DFT results

Ba3IrO5 (space group P4bm, tetragonal) | DFT (r2SCAN) | volume: 18.3 Å³ per atom
AcW2As5 (space group P21, monoclinic), NM calculation | r2SCAN+rVV10 | E_form: -0.43 eV per atom
CuCoO2 (space group C2/m, monoclinic) | r2SCAN+U | volume: 9.9 Å³ per atom [measured: CuCoO2 (R-3m): volume = 10.05 Å³/atom (diffraction)]
Ca2Y2O5 (space group C2/m, monoclinic) | DFT (r2SCAN) | volume: 15.4 Å³ per atom
LiAgGeO2 (space group P1, triclinic) | DFT (r2SCAN) | E_form: -1.51 eV per atom
Cu2Ga2TaSe5 (space group P-1, triclinic) | r2SCAN+rVV10 | volume: 21.2 Å³ per atom
GdCo (space group R-3m, rhombohedral) | DFT (r2SCAN) | volumetric mass density: 7.70 g/cm3 | energy relative to the most stable decomposition products: 5 meV/atom | cohesive energy Ec: 4.45 eV per atom | electronic density of states at the Fermi level N(EF): 0.62 per eV per atom
Sc4B3Bi (space group P63/mmc) | the learned potential PET-MAD, at its own relaxed structure and not DFT's | volume V after geometry optimisation with a machine-learned force field: 17.62 Å³ per atom | formation energy ΔEf with structures relaxed and evaluated by a machine-learned interatomic potential: -0.164 eV per atom | energy relative to competing phases from a machine-learning potential at its own optimized geometries: 611 meV/atom
Na2Ti3F8 (space group C2/m) | r2SCAN+U | computed direct gap Eg^dir: 1.38 eV
Ta2O2N (space group C2) | DFT (r2SCAN) | volume: 11.6 Å³ per atom
Cu5Sc2AlF24 (space group P2/m, monoclinic) | r2SCAN+U | E_form: -2.50 eV per atom
V5Fe10Ga4Ge (space group I4/m), (310) surface | DFT (r2SCAN) | E_surf: 2.31 J/m2
Rh2SiSe5 (space group P2/m, monoclinic) | r2SCAN+rVV10 | computed direct gap Eg^dir: 1.03 eV
Ni14O13F2 (space group P-3m1, trigonal) | r2SCAN+U+rVV10 | volumetric mass density: 6.59 g/cm3 | energy relative to the most stable decomposition products: 13 meV/atom
Mn6GaGe (space group P4/mmm, tetragonal) | revTPSS | volumetric mass density: 8.08 g/cm3 | electronic density of states at the Fermi level N(EF): 0.68 per eV per atom
Sc4Si3 (space group Cmcm, orthorhombic) | DFT (r2SCAN) | computed band-gap energy: 0.00 eV